Calculated properties

CaZrN₂ (space group R3̄m) | vdW-DF3-opt2 | shear modulus (Hill average) 131.1 GPa | Young's modulus (Hill average) 313.5 GPa | elastic constant C11 370.2 GPa | elastic constant C12 85.79 GPa | elastic constant C13 74.98 GPa
tetragonal BaCoS2 (space group P4/nmm) | GGA-PBEsol | volume 20.1 Å³/atom; vs observed: volume 23.32 Å³/atom (diffraction)
sigma-Ta2Al (space group P42/mnm), -0.5% uniaxial strain along [100] | GGA-PBEsol | density of states within about 0.4 eV of the Fermi level 0.626 states/eV per atom | energy relative to the unstrained cell 0.382 meV/atom | uniaxial stress, positive in tension -1.453 GPa
Pb₇SnS₈ (space group Fm3̄m) | GGA-PBEsol | volume 25.3 Å³/atom
InAl3N2As2 (space group Cm), at 1.5 GPa | DFT-LDA | density of states within about 0.2 eV of the Fermi level 0.060 states/eV per atom
Cu₂CdSnS₂Se₂ (space group C2) | r²SCAN | formation energy -0.49 eV/atom
Ba2CaRuSe6 (space group I4/m) | r²SCAN | lattice constant a 6.767 Å | lattice constant c 12.08 Å | density 5.340 g/cm³ | mean distance to the nearest neighbour 2.737 Å | shortest distance from Ca to its first shell of neighbours 2.817 Å | longest distance from Ca to its first shell of neighbours 2.817 Å
V2Co4PtGeSi4 (space group I4mm) | r²SCAN | density of states within about 0.4 eV of the Fermi level 0.407 states/eV per atom | spin polarisation near the Fermi level 24.28 % | largest spin moment on one atom 0.744 μB
Sc3Ga2N5 (space group I-4m2) | optPBE-vdW | calculated band gap 2.20 eV
C18H16S2 (space group P21/c), at 3 GPa | r2SCAN+D3(BJ) (remark: without LO-TO splitting) | highest zone-center phonon frequency 3238 cm-1
BeHg₄Te₅ (space group I4̄), +2.4% biaxial strain in the (001) plane, other dimensions held | optPBE-vdW | energy relative to the unstrained cell 8.798 meV/atom | mean in-plane stress, positive in tension 1.647 GPa
Ge₃Sc₂Se₃Te₃ (space group R3m), +3.6% biaxial strain in the (0001) plane | r2SCAN+rVV10 | density of states within about 0.4 eV of the Fermi level 0.269 states/eV per atom | energy relative to the unstrained cell 19.43 meV/atom | mean in-plane stress, positive in tension 3.138 GPa
W₅Mn₃ (space group P4/mmm) | GGA-PBEsol | density of states within about 0.2 eV of the Fermi level 1.208 states/eV per atom | spin polarisation near the Fermi level 40.79 % | largest spin moment on one atom 0.891 μB
NbZr₂Ru₄Ge₂Si₂ (space group Immm) | HISS | density of states within about 0.4 eV of the Fermi level 0.286 states/eV per atom
rock-salt GeS (space group Fm-3m), at 2 GPa | rev-vdW-DF2 (remark: doubtful) | elastic constant C12 9.45 GPa | Poisson's ratio (Hill average) 0.209
BeSnPSb (space group Cc) | SCAN | calculated smallest direct gap 0.478 eV